formula & symmetry & case & experimental value & theory & calculated bandgap energy [eV] \\
\hline
Hf$_{4}$N$_{6}$NbW & Amm2 & - & - & HSE06 & 0.00 \\
Ti$_{4}$VSn$_{3}$ & I4/mmm, no. 139 & - & - & optB88-vdW & 0.00 \\
TaIr & Cmcm, no. 63 & - & - & HSE03 & 0.00 \\
Cs2CuTe2 & C2/m & - & - & OFR2 & 0.00 \\
brookite TiO$_{2}$ & - & - & band gap 3.2 eV (brookite, direct) & GFN1-xTB (tight binding) & 2.06 \\
Zn$_{2}$GaMg & Pmma, no. 51 & -2% uniaxial strain along [001] & - & HSE12s+SOC & 0.00 \\
PtS & P6$_{3}$mc, no. 186 & - & PtS (P42/mmc): optical gap 0.8 eV (298 K) & rSCAN & 0.00 \\
Zr$_{2}$WAu & P4/mmm, no. 123 & - & - & SCAN & 0.00 \\
nevskite (BiSe) & - & +4.5% shear strain between [11-20] and [0001] & - & rVV10 & 0.00 \\
Cu2STe & R3m & at 4.5 GPa & - & PBEsol & 0.00 \\
TaMo$_{3}$Se$_{8}$ & P$\bar{6}$m2, no. 187 & +1.6% biaxial strain in the (0001) plane, other dimensions held & - & LDA+SOC & 0.00 \\
cubic SrSnO$_{3}$ & - & - & SrSnO3 (Pnma): optical gap 3.88 eV (298 K, direct allowed transition, undoped, UV-visible absorption) & HSE03 & 2.89 \\
CsSrSb & P6$_{3}$/mmc, no. 194 & - & - & PBEsol+D3 & 0.42 \\
C7H3ClN2O2 & P-1 & - & - & DSH & 5.52 \\
Bi2OS2 & P4/nmm & - & optical gap 0.99 eV (from a Tauc plot that assumes a direct transition, at an unstated temperature, by diffuse reflectance, on a powder) & r2SCAN+D3(BJ) & 1.17 \\
Pb$_{3}$GeSn$_{2}$ & P3m1, no. 156 & - & - & HSE06 & 0.00 \\